Simulation summary

MgNiZn11 (P-1) by DFT (PBEsol) (remark: doubtful: the k-mesh, or the interpolation on it, may be too coarse) => D(E) averaged from about 0.4 eV below to about 0.4 eV above EF 0.293 states/eV per atom
NiInO3 (R3c) by PET-OMat-S (machine-learned potential) => Voigt–Reuss–Hill shear modulus 53.16 GPa, E_VRH 140.3 GPa, elastic stiffness constant C11 227.4 GPa, elastic stiffness constant C12 123.9 GPa, elastic stiffness constant C13 81.51 GPa, elastic stiffness constant C33 167.1 GPa
AgPd4O8 (C2/m), S at the O position (site 2 of 3), 1-in-16 replacement by r2SCAN-L => D(E) averaged from about 0.4 eV below to about 0.4 eV above EF 0.483 states/eV per atom
MoCrB2 (Amm2) by OFR2 => D(E) averaged from about 0.4 eV below to about 0.4 eV above EF 0.585 states/eV per atom
LaAuSn (F-43m), (110) surface, 9.7 Å film by HSE06 hybrid DFT => computed lowest direct bandgap 0.418 eV
scheelite-type VScO4 (I4_1/a), Ru at the Sc position, 1-in-10 replacement by DD-r2SCANH => computed largest spacing between adjacent energy levels near the Fermi level 2.557 eV, computed ε(lowest unoccupied) − ε(highest occupied) 2.557 eV, net magnetic moment of the simulation cell (spin only) 1 Bohr magnetons, maximum atom-resolved spin moment 0.744 Bohr magnetons [observed: undoped VScO4 (I41/amd): optical gap 3.49 eV (77 K, lowest band of the luminescence excitation spectrum)]
Ti7HfN8 (Cmmm) by HSE06 hybrid DFT => D(E) averaged from about 0.4 eV below to about 0.4 eV above EF 0.334 states/eV per atom
Mg3Cd3S4Te2 (P3m1), I substituting for Te (next to 1 Cd and 3 Mg), 1 in 8 by PET-OMat-S (machine-learned potential) => substitution energy 0.00 eV
wakefieldite (VYO4) by HSE06 hybrid DFT => bulk modulus K 137 GPa [observed: bulk modulus 130 GPa (powder, high-pressure X-ray diffraction in nitrogen)]
SnZnMnSe4 (Imma), Li at the Zn position, 1-in-4 replacement by HSE12s => net magnetic moment of the simulation cell (spin only) 18.75 Bohr magnetons, maximum atom-resolved spin moment 4.580 Bohr magnetons
Zr2Si (P-62m), (10-10) surface, t_film = 6.3 Å by r2SCAN meta-GGA => D(E) averaged from about 0.2 eV below to about 0.2 eV above EF 1.427 states/eV per atom
Y2GaSi2 (P4/mbm), Zn substituting for Ga, 1 in 6 by r2SCAN meta-GGA => D(E) averaged from about 0.4 eV below to about 0.4 eV above EF 0.327 states/eV per atom
NaScTiSnO6 (R3) by r2SCAN meta-GGA => NaScTi2O6–NaScSn2O6 mixing energy (R3 endmembers as reference) -2.251 meV per atom
Ti2Pt3Zn (C2/m) by DFT (PBEsol) => D(E) averaged from about 0.4 eV below to about 0.4 eV above EF 0.677 states/eV per atom, degree of spin polarisation around EF -0.77 %, Voigt–Reuss–Hill shear modulus 85.97 GPa, E_VRH 227.5 GPa, maximum atom-resolved spin moment 0.380 Bohr magnetons, Poisson's ratio from the Hill-averaged bulk and shear moduli 0.323
IrO2 (P42/mnm), Re substituting for Ir, 1 in 8 by rMS-RPBEl => substitution energy -1.59 eV
hexagonal GaYO3 (P6_3cm), Te at the Ga position, 1-in-6 replacement by r2SCAN meta-GGA (remark: doubtful: the cell isn't fully relaxed) => net magnetic moment of the simulation cell (spin only) 1 Bohr magnetons, maximum atom-resolved spin moment 0.187 Bohr magnetons
Ba2Mg2Au2Si3Ge (C2) by MS2 => D(E) averaged from about 0.4 eV below to about 0.4 eV above EF 0.288 states/eV per atom
Ni3Ge2 (Pmma) by MACE-MPA-0 (machine-learned potential) => Voigt–Reuss–Hill shear modulus 68.43 GPa, E_VRH 178.0 GPa, Poisson's ratio from the Hill-averaged bulk and shear moduli 0.301, polycrystalline longitudinal sound velocity 5.403 km/s, polycrystalline shear wave velocity 2.884 km/s, Debye temperature ΘD from the average sound velocity 408.2 K
SrCaRuCuO6 (R3) by WC => total magnetic moment per atom 0.10 μB per atom
W2VCN2 (P-6m2), Mo at the W position, 1-in-8 replacement by r2SCAN+SOC => substitution energy -0.21 eV
fergusonite NbYO4 (C2/c), Ni at the Nb position, 1-in-4 replacement by r2SCAN meta-GGA => net magnetic moment of the simulation cell (spin only) 1 Bohr magnetons, maximum atom-resolved spin moment 0.321 Bohr magnetons
Bi2PdNiZr2 (Pmm2) by vdW-DF2 => D(E) averaged from about 0.4 eV below to about 0.4 eV above EF 0.760 states/eV per atom
ZnPd2Pt5 (I4/mmm), Al at the Pt position (next to 8 Pt and 4 Zn), 1-in-25 replacement by BLYP => D(E) averaged from about 0.4 eV below to about 0.4 eV above EF 0.916 states/eV per atom
BiSnSc4N2 (P-6m2), neutral Sn-on-Sc antisite (site 1 of 2), calculated in a cell of 32 atoms by HSE06 hybrid DFT => D(E) averaged from about 0.4 eV below to about 0.4 eV above EF 0.361 states/eV per atom
AgKRbP (P2_1/m), neutral Rb-on-Ag antisite, 32-atom cell, chemical potentials of the pure elements by DFT (PBEsol) => formation energy E_f 1.78 eV
Al3Ga5P2As6 (Pm), neutral P-on-Al antisite (site 3 of 3), 32-atom cell, chemical potentials of the pure elements by PET-OMat-S (machine-learned potential) => formation energy E_f 2.50 eV
SnInHf4 (P4/mcc), Zr at the Hf position, 1-in-16 replacement by HISS => D(E) averaged from about 0.4 eV below to about 0.4 eV above EF 0.470 states/eV per atom
Sn4PtIrCa2 (Amm2) by DFT (PBEsol) => bulk modulus K 78 GPa
Pb4CaS5 (Immm), (010) surface, t_film = 8.8 Å by DFT-LDA => computed band gap Eg 1.06 eV
SrCa4Mg (P4/mmm) by r2SCAN+SOC (remark: doubtful: it includes the strain energy of another functional's geometry) => formation energy -0.02 eV/atom
Nb3Te4 (P6_3/m), Mg at the Nb position, 1-in-18 replacement by HSE06 hybrid DFT => substitution energy 0.36 eV
Ga2In5As7 (Cm), Cd at the In position (site 4 of 5), 1-in-15 replacement by r2SCAN meta-GGA => a-axis lattice constant 7.322 Å, cell length b 4.228 Å, lattice parameter c 24.34 Å, mean distance between the dopant and its 4 nearest neighbours 2.615 Å, ΔV/V (per-atom volumes) -0.240 %